Computed values

Within r2SCAN, Mo6Ni7 (R-3m) (+3% uniaxial strain along [1-100]) is found to have a lattice constant a of 4.810 Å, a lattice constant c of 25.42 Å, a density of 9.865 g/cm³, a mean distance to the nearest neighbour of 2.449 Å, a shortest distance from Mo to its first shell of neighbours of 2.405 Å and a longest distance from Mo to its first shell of neighbours of 3.056 Å.

SrAl2As2 (R-3m) was studied in r2SCAN, where its lattice constant a equals 4.046 Å, its lattice constant c equals 26.24 Å, its density equals 3.903 g/cm³ and its mean distance to the nearest neighbour equals 2.660 Å.

ScTa<sub>2</sub>Ga<sub>4</sub> (I4/mmm, No. 139) (+1.5% biaxial strain in the (001) plane) was studied in r2SCAN, where its lattice constant a equals 6.699 Å, its lattice constant c equals 5.456 Å, its density equals 9.303 g/cm³, its mean distance to the nearest neighbour equals 2.710 Å, its shortest distance from Ga to its first shell of neighbours equals 2.665 Å and its longest distance from Ga to its first shell of neighbours equals 2.894 Å.

CO<sub>2</sub> (Pnma, No. 62) was studied in HSE06+D3 (remark: doubtful: two programs disagree under rVV10), where its lattice constant a equals 9.169 Å.

Within r2SCAN, RbLiIrCl6 (P312) is found to have a lattice constant a of 6.311 Å, a lattice constant c of 7.387 Å, a density of 3.241 g/cm³ and a mean distance to the nearest neighbour of 2.459 Å.

Within r2SCAN, Ni2Ge (P4/nmm) (-2% biaxial strain in the (001) plane) is found to have a lattice constant a of 3.420 Å, a lattice constant c of 6.065 Å, a density of 8.896 g/cm³, a mean distance to the nearest neighbour of 2.319 Å, a shortest distance from Ni to its first shell of neighbours of 2.303 Å and a longest distance from Ni to its first shell of neighbours of 2.746 Å.

TiPt<sub>2</sub>S<sub>2</sub>Se<sub>4</sub> (P-3m1, No. 164) (-2% biaxial strain in the (0001) plane) was studied in r2SCAN+D3(BJ), where its lattice constant a equals 3.557 Å, its lattice constant c equals 17.02 Å, its density equals 7.284 g/cm³, its mean distance to the nearest neighbour equals 2.473 Å, its shortest distance from Pt to its first shell of neighbours equals 2.481 Å and its longest distance from Pt to its first shell of neighbours equals 2.483 Å.

Experiment gives unstrained Ag4Sn (Mg type (hP2), P63/mmc) a density of 10 g/cm³. Ag<sub>4</sub>Sn (C2/m, No. 12) (+1.2% biaxial strain in the (100) plane) was studied in r2SCAN, where its lattice constant a equals 9.287 Å, its lattice constant b equals 4.303 Å, its lattice constant c equals 6.617 Å, its density equals 9.826 g/cm³, its mean distance to the nearest neighbour equals 2.899 Å and its shortest distance from Ag to its first shell of neighbours equals 2.892 Å.

Within HSE06, Na<sub>2</sub>CN<sub>2</sub> (C2/m, No. 12) (-1% biaxial strain in the (001) plane) is found to have a lattice constant a of 4.968 Å, a lattice constant b of 4.938 Å, a lattice constant c of 5.681 Å, a density of 2.204 g/cm³, a mean distance to the nearest neighbour of 1.704 Å and a shortest distance from N to its first shell of neighbours of 1.231 Å.

Within r2SCAN+D3(BJ), Pd3TeSSe4 (No. 156) (+0.5% (0001) biaxial strain) is found to have a lattice constant a of 3.793 Å, a lattice constant c of 14.48 Å, a density of 7.318 g/cm³, a mean distance to the nearest neighbour of 2.531 Å, a shortest distance from Pd to its first shell of neighbours of 2.480 Å and a longest distance from Pd to its first shell of neighbours of 2.624 Å.

Zn4SeTe2S (Cm) (-0.8% uniaxial strain along [001]) was studied in HSE06, where its lattice constant a equals 15.34 Å, its lattice constant b equals 4.156 Å, its lattice constant c equals 7.087 Å, its density equals 5.206 g/cm³, its mean distance to the nearest neighbour equals 2.468 Å and its shortest distance from Zn to its first shell of neighbours equals 2.357 Å.

Zr<sub>2</sub>TiPtSe<sub>8</sub> (P2/m, No. 10) (at 4 GPa) was studied in r2SCAN+D3(BJ), where its lattice constant a equals 6.157 Å, its lattice constant b equals 3.654 Å, its lattice constant c equals 11.50 Å, its density equals 6.785 g/cm³, its mean distance to the nearest neighbour equals 2.559 Å and its shortest distance from Zr to its first shell of neighbours equals 2.612 Å.

TiRu3Al5 (Imm2) (at 10 GPa) was studied in r2SCAN, where its lattice constant a equals 4.106 Å, its lattice constant b equals 11.97 Å, its lattice constant c equals 5.745 Å, its density equals 5.718 g/cm³, its mean distance to the nearest neighbour equals 2.461 Å and its shortest distance from Ti to its first shell of neighbours equals 2.439 Å.

FePd<sub>2</sub>Ni<sub>5</sub> (I4/mmm, No. 139) was studied in PBEsol, where its lattice constant a equals 3.643 Å, its lattice constant c equals 14.00 Å, its density equals 10.05 g/cm³, its mean distance to the nearest neighbour equals 2.472 Å, its shortest distance from Fe to its first shell of neighbours equals 2.438 Å and its longest distance from Fe to its first shell of neighbours equals 2.576 Å.

As measured, AgGaSe2 (chalcopyrite, I-42d) has a density of 5.84 g/cm³ (X-ray). AgGaSe<sub>2</sub> (P-4m2, No. 115) was studied in r2SCAN, where its lattice constant a equals 3.953 Å, its lattice constant c equals 6.351 Å, its density equals 5.614 g/cm³ and its mean distance to the nearest neighbour equals 2.488 Å.

Within r2SCAN+D3(BJ), HfTa2Te6 (C2/m) is found to have a lattice constant a of 15.02 Å, a lattice constant b of 3.765 Å, a lattice constant c of 9.503 Å, a density of 8.608 g/cm³, a mean distance to the nearest neighbour of 2.794 Å and a β of the conventional cell of 110.3 °.

Within r2SCAN+D3(BJ), C12H12S4 (P21/c) (at 1 GPa) is found to have a lattice constant a of 6.132 Å, a lattice constant b of 13.61 Å, a lattice constant c of 12.70 Å, a density of 1.787 g/cm³, a mean distance to the nearest neighbour of 1.238 Å and a shortest distance from C to its first shell of neighbours of 1.088 Å.

In experiments on Rb2CoF4 (I4/mmm), a = 4.135, c = 13.67 Å (K2NiF4 type). Rb<sub>2</sub>CoF<sub>4</sub> (I4/mmm, No. 139) was studied in r2SCAN, where its lattice constant a equals 4.130 Å, its lattice constant c equals 13.62 Å, its density equals 4.372 g/cm³, its mean distance to the nearest neighbour equals 2.256 Å, its shortest distance from Rb to its first shell of neighbours equals 2.825 Å and its longest distance from Rb to its first shell of neighbours equals 2.920 Å.

Within r2SCAN, Ba<sub>2</sub>SO (Pmma, No. 51) is found to have a lattice constant a of 7.164 Å, a lattice constant b of 4.094 Å, a lattice constant c of 7.129 Å, a density of 5.126 g/cm³ and a mean distance to the nearest neighbour of 2.877 Å.

Within r2SCAN, Nb<sub>6</sub>C<sub>5</sub>N (P-31m, No. 162) (-1% biaxial strain in the (0001) plane) is found to have a lattice constant a of 5.303 Å, a lattice constant c of 5.400 Å, a density of 7.975 g/cm³, a mean distance to the nearest neighbour of 2.218 Å, a shortest distance from C to its first shell of neighbours of 2.212 Å and a longest distance from C to its first shell of neighbours of 2.235 Å.

Mg<sub>3</sub>CdSn<sub>2</sub>O<sub>6</sub> (P4mm, No. 99) was studied in r2SCAN+rVV10, where its lattice constant a equals 3.922 Å, its lattice constant c equals 12.51 Å, its density equals 4.476 g/cm³ and its mean distance to the nearest neighbour equals 2.061 Å.

Within r2SCAN, TaTiCo<sub>2</sub> (Pmmm, No. 47) (P4/mmm order) is found to have a lattice constant a of 2.834 Å, a lattice constant b of 4.363 Å, a lattice constant c of 13.08 Å, a density of 10.68 g/cm³ and a mean distance to the nearest neighbour of 2.600 Å.

Co3CuAl3 (R3m) was studied in PBEsol (remark: doubtful), where its lattice constant a equals 2.654 Å, its lattice constant c equals 42.29 Å, its density equals 6.205 g/cm³, its mean distance to the nearest neighbour equals 2.453 Å, its shortest distance from Co to its first shell of neighbours equals 2.392 Å and its longest distance from Co to its first shell of neighbours equals 2.654 Å.

Within r2SCAN, Co<sub>4</sub>Ni (Immm, No. 71) (+0.8% biaxial strain in the (100) plane) is found to have a lattice constant a of 2.452 Å, a lattice constant b of 3.538 Å, a lattice constant c of 12.48 Å, a density of 9.030 g/cm³, a mean distance to the nearest neighbour of 2.452 Å and a shortest distance from Co to its first shell of neighbours of 2.452 Å.

Within r2SCAN, CuAu<sub>5</sub>In<sub>2</sub> (Pmm2, No. 25) is found to have a lattice constant a of 4.628 Å, a lattice constant b of 6.008 Å, a lattice constant c of 5.118 Å, a density of 14.91 g/cm³, a mean distance to the nearest neighbour of 2.847 Å and a shortest distance from In to its first shell of neighbours of 2.853 Å.

Measurements on As2Se3 (C2/m) find a = 13.37, b = 3.73, c = 9.31 Å (powder, diffraction, on the paper's own axes). Measurements on unstrained As2Se3 (monoclinic, P21/c) find a density of 4.85 g/cm³ (single crystal, 293 K). As2Se3 (C2/m) (-1% uniaxial strain along [010]) was studied in HSE06+D3, where its lattice constant a equals 13.80 Å, its lattice constant b equals 3.668 Å, its lattice constant c equals 9.549 Å, its density equals 5.332 g/cm³, its mean distance to the nearest neighbour equals 2.453 Å and its shortest distance from Se to its first shell of neighbours equals 2.403 Å.

In<sub>2</sub>Ga<sub>5</sub>P<sub>5</sub>Sb<sub>2</sub> (R3m, No. 160) was studied in r2SCAN, where its lattice constant a equals 4.086 Å, its lattice constant c equals 70.18 Å, its density equals 4.795 g/cm³, its mean distance to the nearest neighbour equals 2.435 Å, its shortest distance from In to its first shell of neighbours equals 2.526 Å and its longest distance from In to its first shell of neighbours equals 2.823 Å.

Within r2SCAN, Zr<sub>6</sub>RuTeSe (P-6, No. 174) is found to have a lattice constant a of 7.752 Å, a lattice constant c of 3.598 Å, a density of 7.582 g/cm³ and a mean distance to the nearest neighbour of 2.783 Å.

Within r2SCAN, RhPtAl<sub>2</sub> (P4/mmm, No. 123) is found to have a lattice constant a of 4.051 Å, a lattice constant c of 3.362 Å, a density of 10.59 g/cm³ and a mean distance to the nearest neighbour of 2.632 Å.

In experiments on C4HN5 (P21/c), a = 6.016, b = 11.217, c = 7.562 Å (single crystal, 200 K, single-crystal X-ray diffraction, on the paper's own axes). Within r2SCAN+D3(BJ), C<sub>4</sub>HN<sub>5</sub> (P2<sub>1</sub>/c, No. 14) (at 6 GPa) is found to have a lattice constant a of 5.774 Å, a lattice constant b of 9.425 Å, a lattice constant c of 7.278 Å, a density of 1.997 g/cm³, a mean distance to the nearest neighbour of 1.193 Å and a shortest distance from C to its first shell of neighbours of 1.151 Å.

Within r2SCAN+D3(BJ), C<sub>5</sub>H<sub>7</sub>N<sub>3</sub>O<sub>3</sub> (P2<sub>1</sub>/c, No. 14) (remark: doubtful: two programs disagree under rVV10) is found to have a lattice constant a of 3.964 Å.

Within r2SCAN, Sr<sub>2</sub>MgNbO<sub>6</sub> (C2/m, No. 12) (+1.5% biaxial strain in the (001) plane) is found to have a lattice constant a of 9.940 Å, a lattice constant b of 5.735 Å, a lattice constant c of 5.652 Å, a density of 4.948 g/cm³, a mean distance to the nearest neighbour of 2.124 Å and a shortest distance from Nb to its first shell of neighbours of 1.981 Å.